tetragonal C1 Ge2 O2 [I-4m2, no. 119], two-dimensional structure, N = 5 layers by HSE06@PBE → computed energy band gap 2.80 eV
rhombohedral C1 N1 Na1 O1 [R3m, no. 160], (11-20) surface, 6.9 Å thick film by DFT-LDA → electron affinity χ 1.93 eV
orthorhombic As1 Ga1 Ni2 [Pmc2_1, no. 26], (010) surface, 5.7 Å thick film by GGA-PBEsol → density of electronic states g(E) within roughly 0.2 eV on either side of the Fermi level 0.588 states/eV per atom
ZrTiV2Co4Si4 [Pm] by r²SCAN (remark: doubtful: it includes the strain energy of another functional's geometry) → formation energy referenced to the Pmn21 phases of TiVCo2Si2 and ZrVCo2Si2 3.344 meV atom⁻¹
orthorhombic Hf1 O4 Sn1 [Pnc2, no. 30], (010) surface, 4.9 Å thick film by GGA-PBE → ionisation energy 7.62 eV
calcite CaCO3 [R-3c] by GGA-PBEsol → average volume per atom 12.2 Å^3/atom; vs observed: volume 12.26 Å³/atom (diffraction)
rhombohedral Bi2 Ca1 Zr1 [R-3m, no. 166] by GGA-PBE (remark: without LO-TO splitting) → highest-frequency Γ mode without LO–TO splitting 174 cm-1
cubic As1 Ba6 Bi1 N2 [Fm-3m, no. 225] by r²SCAN (remark: doubtful: the cell and its end members may not have kept one structure) → formation energy referenced to the Pm-3m phases of Ba3NBi and Ba3NAs 5.814 meV atom⁻¹
ScGaAl2O6 [R3], neutral Al-on-Ga antisite, 40-atom cell by GGA-PBEsol → average outward breathing displacement of the defect's nearest neighbours -0.055 angstrom, maximum host-atom displacement 0.066 angstrom
trigonal Mo1 S4 W1 [P-3m1, no. 164], neutral molybdenum self-interstitial, 48-atom host supercell by HSE → computed width of the largest electronic gap close to EF 0.519 eV, computed HOMO-LUMO gap 0.000 eV; vs observed: undoped Mo1 S4 W1 (alloy, P63/mmc): band gap 1.4 eV (photoluminescence at ambient conditions)
orthorhombic Be1 S2 Te1 Zn2 [Imm2, no. 44], (010) surface, 5.9 Å thick film by PBE+D3(BJ) → ionisation energy 4.86 eV
CrBr3, sheet by r²SCAN → maximum local spin moment 2.811 μB